First-principles data

## TiNbZr4Zn6 (space group I4/mmm)
SevenNet-l3i5 (machine-learned potential) results
remark: doubtful: it relaxed to a cell whose proportions differ from the given one's by over 8%
volume: 17.8 Å³/atom

## tetragonal Mg₅ZnO₆ (space group No. 115), at 1.5 GPa
optPBE-vdW results
volume: 14.7 Å³/atom

## monoclinic Mg₂C₃ (space group No. 12), +1.2% uniaxial deformation along [001]
DFT-LDA results
volume: 10.5 Å³/atom

## paramontroseite VO₂ (space group No. 62), +1.2% (010) biaxial strain
GGA-PBEsol results
volume: 10.6 Å³/atom
measured: unstrained VO2 (Pnma): volume 11.21 Å³/atom (diffraction)

## tetragonal TiWCu (space group No. 129), +1.2% (110) biaxial strain
r²SCAN results
volume: 14.8 Å³/atom

## trigonal Li₃Te₂ (space group No. 164)
HSE results
volume: 23.1 Å³/atom

## cubic ZnY₃N (space group No. 221)
GGA-PBEsol results
volume: 21.0 Å³/atom

## trigonal BaGaSb (space group No. 156)
DFT-LDA results
volume: 30.1 Å³/atom

## Pt3Pd3Ag3CdIn2 (space group Cmm2)
GGA-PBEsol results
volume: 16.2 Å³/atom

## Ir6SiGe (space group I-42m)
r²SCAN results
volume: 14.0 Å³/atom

## orthorhombic LaNi₄Ge (space group No. 65)
HSE12s+SOC results
volume: 14.5 Å³/atom

## hexagonal CdAlB₄ (space group No. 191)
GGA-PBEsol results
volume: 9.6 Å³/atom